Calculated properties

We ran LDA on Ti4IrRh3As4 (P-43m) and found that its electron effective mass is 0.57 m0.
When Ca2Ni3PdGe2P2 (No. 5) (cell parameters taken from Ca2PdRh3Ge2P2) is calculated with PBEsol, the N(E) within ~0.2 eV of E_F is 0.595 states/eV per atom.
We ran vdW-DF2 on InAuAs2 (No. 12) (ε_biax = +0.8% in the (001) plane) and found that its N(E) within ~0.2 eV of E_F is 0.245 states/eV per atom and its average band velocity magnitude at E_F is 8.469 10⁵ m/s.
When Sr3Mg2Ag2Bi4 (No. 164) (ε_biax = -1.2% in the (0001) plane) is calculated with r2SCAN, the unit-cell edge length a is 4.811 angstrom, the unit cell dimension c is 16.84 angstrom, the calculated density is 6.705 g/cm³, the nearest-neighbor distance averaged over all atoms is 3.026 angstrom, the shortest center-to-vertex distance in the Bi coordination polyhedron is 2.779 angstrom and the longest Bi–neighbour distance in the first coordination sphere is 2.963 angstrom.
We ran r2SCAN on ullmannite-type IrBiSe (-0.8% [111] uniaxial strain) and found that its electron effective mass is 0.27 m0.
When GeH2Br2 (No. 15) is calculated with GW (G0W0 from HSE06), the theoretical E_g (direct) is 7.323 eV.
When UCoGa (No. 189) ((0001) biaxial strain, ε_∥ = +2.4%, ε_⊥ = 0) is calculated with optB88-vdW+SOC, the N(E) within ~0.2 eV of E_F is 1.557 states/eV per atom, the highest spin moment of any atom is 1.152 μ_B and the maximum absolute m_orb over all atomic sites is 1.180 μ_B.
We ran MS-PBEl on Mn2Pd3Al (No. 99) (AFM, alternating (001) planes) (remark: doubtful: it includes the strain energy of another functional's geometry) and found that its total energy relative to the ferromagnetically initialized calculation is -10.88 meV per Mn atom.
We ran LDA on ScIrRu2 (No. 123) and found that its ΔH_f is -0.24 eV per atom.
We ran MACE-MPA-0 (machine-learned potential) on MnNi3 (No. 139) and found that its ΔH_f is -0.10 eV per atom.
We ran MACE-MPA-0 (machine-learned potential) on In2Al5As6Bi (No. 160) and found that its bulk modulus K is 62 GPa.
We ran PBEsol on Mn5Pd (No. 164) (cell parameters taken from Co5Pd) (remark: doubtful) and found that its nearest-neighbor distance averaged over all atoms is 2.426 angstrom and its ⟨d_NN⟩ (Mn site, 12-fold coordination) is 2.502 angstrom.
When SrTaH7 (No. 11) (P = 9 GPa) is calculated with rSCAN, the theoretical E_g (direct) is 1.513 eV.
When Ba3LaAg4 (No. 166) is calculated with PET-OMAD-S (machine-learned potential), the volume per atom is 30.6 Å3/atom.
When UFe6Ge6 (No. 191) is calculated with PBEsol, the bulk modulus K is 162 GPa.
When Pb3MgSe4 (R-3m) (+1.5% uniaxial strain along [1-100], other dimensions held) is calculated with PBEsol (remark: doubtful: the gap is so narrow that the bands may be inverted), the harmonic average of the effective mass of holes over crystal directions is 0.134 m0.
When Ga3AlPAs3 (No. 156) is calculated with WC (remark: doubtful: it includes the strain energy of another functional's geometry), the ΔH_f is -0.36 eV per atom.
We ran LDA on PdCoSn (No. 129) and found that its N(E) within ~0.2 eV of E_F is 1.242 states/eV per atom, its near-E_F spin polarization is -66.88 % and its highest spin moment of any atom is 0.835 μ_B.
We ran rSCAN on LaGaO3 (Pm-3m) and found that its volume per atom is 11.8 Å3/atom. Experimentally, LaGaO3 (Pnma) has a volume of 11.78 Å³/atom (diffraction).
We ran PET-OMat-S (machine-learned potential) on W4CoP (No. 124) and found that its volume per atom is 14.2 Å3/atom.
When Ti2O3 (No. 206) is calculated with PBEsol, the bulk modulus K is 206 GPa. In the lab, Ti2O3 (R-3c) shows a bulk modulus of 208 GPa.
When Cs2RbKCd4Sb4 (No. 12) is calculated with r2SCAN, the unit-cell edge length a is 24.09 angstrom, the unit-cell parameter b is 4.862 angstrom, the unit cell dimension c is 8.405 angstrom, the calculated density is 4.777 g/cm³, the nearest-neighbor distance averaged over all atoms is 3.184 angstrom and the β (conventional cell) is 110.4 °.
When Mo2HfVN4 (R3m) is calculated with PBEsol, the volume per atom is 10.1 Å3/atom.
When rock-salt HgSe (Fm-3m) (started as I4/mmm) is calculated with HSE06 (remark: doubtful: it includes the strain energy of another functional's geometry), the total energy with respect to the NaCl-type structure is -0.010 meV per atom.
When VSeS (R-3m) (on the lattice of TaSeS) is calculated with LDA, the net magnetization is 0.30 μ_B/atom.
When chlorothiazide (C7H6ClN3O4S2) (No. 1) (ε_biax = +1% in the (001) plane) is calculated with HSE06+D3 (remark: doubtful), the harmonic average of the effective mass of holes over crystal directions is 5.344 m0.
We ran CHGNet 0.3.0 (machine-learned potential) on LaNi2Ge (No. 63) (ε_biax = -0.8% in the (001) plane) and found that its strain energy is 0.511 meV per atom and its half-trace of the in-plane stress tensor (compression negative) is -0.582 GPa.
When Pb3Mg2S5 (No. 139) is calculated with PBEsol, the theoretical E_g is 0.50 eV.
We ran PBEsol on MgCd2ZnS4 (No. 111) (remark: without LO-TO splitting) and found that its maximum zone-center phonon frequency (no LO-TO splitting) is 342 cm^-1.
We ran r2SCAN on InSb2Al2P5 (No. 20) and found that its volume per atom is 25.3 Å3/atom.
We ran r2SCAN on Li2PbCrO4 (I-42m) and found that its ΔH_f is -1.92 eV per atom.
When Y2ZnSnO6 (No. 12) is calculated with MGGAC, the theoretical E_g (direct) is 3.749 eV.